At the r2SCAN+rVV10 level, K2SnAs2 [Ibam] shows a V/N of 33.1 A^3/atom.
According to r2SCAN meta-GGA, interstitial S in Ni3Si2 [Cmcm] (remark: with the framework broken) has a binding energy of a single interstitial S atom of -2.23 eV.
At the r2SCAN+rVV10 level, Sr4AlTi2NbO12 [I4/mmm] shows a V/N of 11.8 A^3/atom.
According to HSE06 hybrid DFT, CdZn4Te4S [Imm2] has a computed smallest direct band-gap energy E_g,dir of 2.02 eV and a computed electronic band gap E_g with SOC included of 1.79 eV.
At the r2SCAN meta-GGA level, Cu5Zn4Te3O18 [C2/c] shows a shear modulus μ of 40 GPa and a Young's modulus of elasticity of 109 GPa.
According to r2SCAN+rVV10, a (210) slab of Mg3ZnTe4 [P-43m] has a surface energy γ of 0.57 J/m².
At the r2SCAN meta-GGA level, the (301) surface of Rh4Pt5 [I4/mmm] shows a work function of 5.38 eV.
According to r2SCAN meta-GGA, Rb3Mo15Se17 [P63/m] has a ΔE_f of -0.76 eV per atom.
According to r2SCAN+rVV10, CsNaSe [P4/nmm] has a lowest energy change on exchanging the positions of two dissimilar atoms of 1.83 eV.
According to r2SCAN+rVV10, CuAu-ordered GaAlAs2 has a surface energy weighted by Wulff facet area fractions of 0.93 J/m², an area fraction of the dominant facet family in the Wulff shape of 62 %, a Wulff shape flatness of 1.01, an elongation of the crystal's equilibrium form of 1, an equilibrium crystal shape (ECS) sphericity Ψ of 0.92 and a 5 nm particle formation energy of -0.345 eV per atom.
According to r2SCAN+rVV10, C at an interstitial site in Ag2CuSbTe4 [I-42m] has a binding energy of a single interstitial C atom of -3.54 eV, a volume occupied by a single inserted C atom of -6.3 Å^3 and a net spin moment change of the simulation cell after inserting one carbon atom of 0.00 Bohr magnetons.
At the RPBE level, the (121) surface of Zr6ZnO [P-1] shows a RPBE-calculated hydrogen adsorption energy ΔE_H* of -1.15 eV.
At the the study of adsorption in BEEF-vdW (on RPBE's structures) level, a (10-10) slab of Ni2Ta9S6 [P-62m] shows a BEEF-vdW ensemble uncertainty in the H adsorption energy of 0.12 eV.
At the r2SCAN meta-GGA level, a (010) slab of Ca2PN3 [Cmc2_1] (remark: perhaps lowered by a distortion) shows a surface energy γ of 1.09 J/m².
At the the study of a defect (r2SCAN, against HSE06's band edges) level, Cl at an interstitial site in orthorhombic calcium zirconate shows a defect formation energy E_f (E_F at midgap, most favorable chemical potentials) of 4.09 eV and an interstitial E_f at E_F = E_g/2 (elemental chemical potential) of 2.79 eV.
According to r2SCAN meta-GGA, Cu2Ga2TeS3 [C2] (remark: no self-trapped carrier was found) has a STH binding energy of 0.00 eV.
According to r2SCAN meta-GGA, CaPtIn2 [Cmcm] has a D_calc of 8.51 g/cm^3, a signed distance to the hull of all other phases (positive above) of -52 meV atom⁻¹, a cohesion energy of 3.96 eV per atom and a density of states at the Fermi energy of 0.40 per eV per atom.
According to the study of adsorption in the RPA (on RPBE's orbitals and structures), a (001) slab of MgNi2Si2 [Cmcm] has a RPA energy of atop CO relative to its most stable non-atop site of -0.23 eV.
At the r2SCAN meta-GGA level, Li2MgVSi5O13 [P-1] (remark: the magnetic order is undecided) shows a magnetic moment per atom of 0.00 μB per atom.
According to the study of adsorption in HSE06+D4 (starting from r2SCAN's structures), a (100) slab of LaCu4 [I-4m2] has a HSE06+D4 adsorption energy of hydrogen of -1.03 eV.
At the r2SCAN+rVV10 level, La5AsSe4 [I4/mmm] shows an elongation of the crystal's equilibrium form of 1, a Wulff shape flatness of 1.11, an area fraction of the dominant facet family in the Wulff shape of 64 %, a surface energy weighted by Wulff facet area fractions of 0.72 J/m², a 5 nm particle formation energy of -2.016 eV per atom and an A({001})/A_total from the Wulff construction of 35.6 %.
According to DFT-LDA, a (123) slab of Ti5Rh6Al [Immm] has a surface energy γ of 2.12 J/m².
According to HSE06 hybrid DFT, Sr2LaTa3O11 [Imm2] has a computed smallest direct band-gap energy E_g,dir of 4.40 eV and a computed electronic band gap E_g with SOC included of 4.23 eV.
According to the study of a defect in HSE06 (with r2SCAN's lattice and size correction), Cr on Zr's site in monoclinic ZrO2 [P21/c] has a donor level below the CBM (HSE06) of 4.34 eV, a HSE06 defect acceptor level above the VBM of 1.53 eV and a HSE06 depth of the defect's deepest level from the nearer band edge of 1.53 eV.
At the r2SCAN meta-GGA level, RbCu3S2 [C2/m] shows a D_calc of 5.06 g/cm^3, a signed distance to the hull of all other phases (positive above) of 39 meV atom⁻¹ and a cohesion energy of 3.62 eV per atom.
According to r2SCAN meta-GGA, a dilute In dopant in MoB3 (molybdenum triboride) [R-3m] has a dilute heat of solution of In of 4.32 eV, an enthalpy of dissolution per In atom at saturation of 4.32 eV and an In impurity relaxation volume Ω_rel of 7.7 Å^3.
At the r2SCAN+rVV10 level, ZnPbSb2 [I-42d] shows a D_calc of 6.61 g/cm^3, a signed distance to the hull of all other phases (positive above) of 68 meV atom⁻¹, a cohesion energy of 2.58 eV per atom and a density of states at the Fermi energy of 0.07 per eV per atom.
According to r2SCAN+rVV10, ZnP [Pbca] has a D_calc of 4.71 g/cm^3, a signed distance to the hull of all other phases (positive above) of 28 meV atom⁻¹ and a cohesion energy of 2.86 eV per atom.
At the r2SCAN meta-GGA level, a dilute O solute in ZrTi7N8 [Fm-3m] shows a heat of solution of oxygen on the nitrogen sublattice of -4.68 eV, a solution energy of O on the N site at saturation of 0.44 eV and an O_N defect relaxation volume ΔV_rel of 1.2 Å^3.
At the HSE06 hybrid DFT level, alpha-SrGe(PO4)2 shows a computed smallest direct band-gap energy E_g,dir of 6.71 eV and a computed electronic band gap E_g with SOC included of 6.50 eV.
According to the study of doping limits (r2SCAN, against HSE06's band edges), wurtzite aluminum arsenide [P6_3mc] has an upper limit of the Fermi level under n-type doping, measured down from the CBM of -0.16 eV and a lowest Fermi level attainable by p-type doping, referenced to the VBM of -0.58 eV.
At the r2SCANh level, Ca4TiN4 [P-1] shows a V/N of 15.6 A^3/atom. In the lab, it shows a volume of 15.77 Å³/atom (diffraction).